Calculated properties

Crystal, Symmetry, Case, Functional, Remark, Result, lab value
BaRu2Ge2, Fddd, +1.5% biaxial strain in the (010) plane, PBEsol, -, volume 21.4 Å³ per atom, -
CsRbNbCl4Br2, I-4m2, +1.5% [001] uniaxial strain, LDA, -, density of states within about 0.2 eV of the Fermi level 1.169 states/eV per atom, -
Pb2ZnReO6, I4/m, -, PBEsol, -, energy of formation -1.40 eV per atom, -
VCrFe4, F-43m, -, WC, doubtful, density of states within about 0.2 eV of the Fermi level 1.173 states/eV per atom; spin polarisation near the Fermi level 4.14 %; largest spin moment on one atom 2.460 μB, -
Nb5Ag3, Cmm2, -, PET-MAD-S 1.6 (machine-learned potential), -, energy of formation 0.11 eV per atom, -
HgGa4As4S, R3m, -, PBEsol+D3, doubtful: the gap is so narrow that the bands may be inverted, mean electron mass 0.02 electron masses, -
Zr2Ag, Cmmm, -, PBEsol, -, density 8.024 g/cm³; mean distance to the nearest neighbour 2.975 Å; lattice constant a 4.258 Å; lattice constant b 13.14 Å; lattice constant c 4.297 Å; mean distance from the Zr site to its 12 nearest neighbours 3.057 Å, -
TaMo2S3Se3, Cm, -, rVV10, -, volume 20.3 Å³ per atom, -
Zr3Ni4Zn2, C2/m, -, HSE06, -, theoretical band gap 0.00 eV, -
GeSiC3, Imm2, -, PBEsol, -, energy of formation 0.47 eV per atom, -
NbWCo9Cu, R3m, -, SevenNet-0 (machine-learned potential), -, bulk modulus 203 GPa, -
BaAl2ZrO6, R32, -, r2SCAN, -, theoretical band gap 3.55 eV, -
ordered Ba0.5Sr0.5GeSe2, P2/m, -, HSE06, doubtful, hole mass (harmonic mean over directions) 0.585 m_e, -
ScFeO3, P4mm, -, LDA, -, net moment 0.00 μB per atom, -
TiS2, P6_3mc, -, HSE12s, -, theoretical smallest direct gap 1.309 eV; hole mass (harmonic mean over directions) 0.276 m_e, -
CCl3F3Si, C2/m, at 1 GPa, r²SCAN+D3(BJ), doubtful, hole mass (harmonic mean over directions) 2.286 m_e, -
ordered InAl0.5Ga0.5Se3, R3m, "ε = +1.5% along [11-20], all other strain components zero", HSE06+D3(BJ), -, theoretical smallest direct gap 1.371 eV, -
monoclinic Ba2BiTaO6, -, +0.75% [001] uniaxial strain, HSE06, -, theoretical band gap 3.49 eV, "Ba2BiTaO6 (R-3): band gap = 3.2 eV (film, 40 nm, optical absorption)"
Ni5Ag3In4, P3m1, +1.5% [11-20] uniaxial strain, r2SCAN, -, theoretical band gap 0.00 eV, -
Ti2NbMoS8, Pmm2, "ε = +2% along [100], all other strain components zero", GFN1-xTB (tight binding), doubtful: it relaxed to a cell whose proportions differ from the given one's by over 8%, "density of states within about 0.4 eV of the Fermi level 0.875 states/eV per atom; uniaxial stress, positive in tension 4.950 GPa", -
Ca2HfTiO6, I4/m, at 1.5 GPa, HSE06, doubtful, mean electron mass 0.91 electron masses, -
BaTaRhO6, P312, -, PBEsol, -, shear modulus (Hill average) 34.55 GPa; Young's modulus (Hill average) 92.43 GPa; elastic constant C11 182.4 GPa; elastic constant C12 95.50 GPa; elastic constant C13 62.37 GPa; elastic constant C33 103.0 GPa, -
Sc4NiAu2Ga, R-3m, -, PBEsol, -, bulk modulus 110 GPa, -
SrCa5Pt3Li3, Cm, P = 2 GPa, LDA, "doubtful: the average over energy may be far from the value at the Fermi level itself, and can even change the other way", density of states within about 0.4 eV of the Fermi level 0.556 states/eV per atom, -